Computed values

Sb2Te5 (space group Fdd2); optPBE-vdW (remark: doubtful: it relaxed to a cell whose proportions differ from the given one's by over 8%); volume 41.7 Å³/atom
Cl (space group Cmce, No. 64), at 8 GPa; r2SCAN+D3(BJ); volume 19.6 Å³/atom; vs lab value: Cl (Cmce) at ambient pressure: volume 27.89 Å³/atom (55 K, diffraction)
Mg₂CdZnO₄ (space group I4̄2m, No. 121), +0.8% biaxial strain in the (001) plane; MACE-MPA-0+D3(BJ) (machine-learned potential); volume 13.0 Å³/atom
RhCu₂Ga (space group P4/mmm, No. 123), +2% uniaxial strain along [110]; r2SCAN+SOC; volume 12.8 Å³/atom
Hf2N2S (space group P-3m1), +1.5% uniaxial strain along [0001]; PET-MAD-S 1.6 (machine-learned potential); volume 14.3 Å³/atom
TiNb₂Ga (space group P4/mmm, No. 123); PET-OMat-S (machine-learned potential); volume 17.1 Å³/atom
Ta2SiP (space group P4mm); r2SCAN-L; volume 15.8 Å³/atom
Pb₄HgSe₂Te₃ (space group R3m, No. 160); DFT (LDA); volume 28.9 Å³/atom
NiGaO₃ (space group P6₃/mmc, No. 194), -1% biaxial strain in the (11-20) plane; hybrid DFT (HSE06); volume 9.9 Å³/atom
Cu₂Ag (space group P3̄m1, No. 164); PET-OMAD-S (machine-learned potential); volume 13.2 Å³/atom
PbRuTeO6 (space group P312), at 2.5 GPa; DFT-PBEsol; volume 13.8 Å³/atom
CsNO₃ (space group R32, No. 155); MS-B86bl; volume 26.2 Å³/atom; vs lab value: CsNO3 (P31): volume 18.00 Å³/atom (diffraction)
Mg₂GeO₄ (space group Imma, No. 74), at 16 GPa; MACE-MPA-0 (machine-learned potential); volume 9.7 Å³/atom; vs lab value: Mg2GeO4 (Fd-3m) at ambient pressure: volume 10.01 Å³/atom (diffraction)
In₃AlAs₂Sb₂ (space group Cmm2, No. 35), +1% uniaxial strain along [010]; BEEF-vdW; volume 32.0 Å³/atom
KTaAs₂ (space group I4̄2d, No. 122); LAK; volume 34.4 Å³/atom
CaMgSe₂ (space group R3̄m, No. 166); SevenNet-l3i5 (machine-learned potential); volume 23.7 Å³/atom